DFT results

With PET-MAD-S 1.6 (machine-learned potential), we obtain for InSc2Hf [P4/mmm] (remark: doubtful: it relaxed to a cell whose proportions differ from the given one's by over 8%) a cell volume per atom of 22.7 Å3/atom. With DFT-PBEsol, we obtain for In4AlAsSb4 [R3m] a formation energy per atom of -0.09 eV/atom. Calculations on TaAs2 [P6422] with DFT-r2SCAN (remark: doubtful) yield an electronic DOS in a window of about ±0.2 eV centered on the Fermi energy of 0.476 states/eV per atom. Calculations on BaMnZnF6 [P312] with DFT-PBEsol yield a Voigt–Reuss–Hill shear modulus of 19.49 GPa, a Young's modulus (Voigt–Reuss–Hill average) of 52.97 GPa, an elastic stiffness constant C11 of 92.22 GPa, an elastic stiffness constant C12 of 56.62 GPa, an elastic stiffness constant C13 of 49.22 GPa and an elastic stiffness constant C33 of 73.79 GPa. Calculations on CaZnOS [P63mc] (+1.5% uniaxial deformation along [11-20]) with r2SCAN+D3(BJ) yield a strain energy per atom of 1.243 meV per atom and a stress along the uniaxial loading direction (positive for tension) of 1.557 GPa. Calculations on Ir5RhSi4 [C2/m] (under biaxial strain of +2.4% in the (001) plane) with DFT-PBEsol yield a wavenumber of the lowest-lying optical phonon at the Brillouin zone centre (negative if imaginary) of 73.22 cm-1. With rVV10, we obtain for Hf2TiS5Se [Cm] (remark: doubtful) an electron effective mass m* of 0.72 m0. With DFT-PBEsol, we obtain for Cu2HgSiS4 [I-42m] a cell volume per atom of 18.8 Å3/atom. Calculations on GeSi4C5 [I-4m2] with DFT-PBEsol yield a formation energy per atom of -0.14 eV/atom. Calculations on SnGe5Se5Te [P3m1] with WC (remark: doubtful: the gap is so narrow that the bands may be inverted) yield a harmonic mean of the directional hole effective masses of 0.392 m0. Calculations on CsAcTe2 [R-3m] with DFT-HSE06 yield a computed energy band gap of 2.56 eV. Calculations on Nb2GaP [R-3m] with HSE12 yield a cell volume per atom of 16.8 Å3/atom. Calculations on rock-salt HfN [Fm-3m] (-2.4% uniaxial deformation along [111]) with LAK yield a cell volume per atom of 11.6 Å3/atom. In the lab, unstrained HfN (Fm-3m) shows a volume of 11.53 Å³/atom (diffraction). With rVV10, we obtain for In4Se5S [Cm] a formation energy per atom of -0.50 eV/atom. With DFT-PBEsol, we obtain for Al3NPAs [P3m1] (+1% uniaxial deformation along [1-100]) a strain energy per atom of 0.304 meV per atom and a stress along the uniaxial loading direction (positive for tension) of 0.718 GPa. With DFT-PBEsol, we obtain for TaNb2W2Mo [Cmmm] a cell volume per atom of 16.4 Å3/atom. With DFT (LDA), we obtain for LaTi2Ge4 [I4/mmm] an electronic DOS in a window of about ±0.2 eV centered on the Fermi energy of 0.460 states/eV per atom. Calculations on WRu3 [Cmmm] (at the lattice parameters of WMo3) with PET-MAD-S 1.6 (machine-learned potential) yield a wavenumber of the lowest-lying optical phonon at the Brillouin zone centre (negative if imaginary) of -186.5 cm-1. Calculations on Co4Al3Ge [P4/mmm] with PET-OMat-S (machine-learned potential) yield a cell volume per atom of 11.8 Å3/atom. With OFR2, we obtain for VF3 [Pm-3m] a computed energy band gap of 0.00 eV. With HSE03, we obtain for ZrTiRh [P4/nmm] an electronic DOS in a window of about ±0.2 eV centered on the Fermi energy of 0.425 states/eV per atom. Calculations on GeS [P3m1] with DFT (LDA) (remark: without LO-TO splitting) yield a highest phonon wavenumber at q = 0 (without LO–TO splitting) of 348 cm-1. With DFT-r2SCAN, we obtain for Ca4SSe3 [Pmmm] (remark: without LO-TO splitting) a highest phonon wavenumber at q = 0 (without LO–TO splitting) of 252 cm-1. With DFT (LDA), we obtain for Ag2CdSnTe4 [I-42m] an elastic stiffness constant C44 of 18.05 GPa, a VRH Poisson's ratio of 0.400, an aggregate compressional wave velocity VP of 3.340 km s⁻¹, a transverse acoustic velocity vT in polycrystalline form of 1.362 km s⁻¹ and a Debye temperature (elastic) of 145.0 K.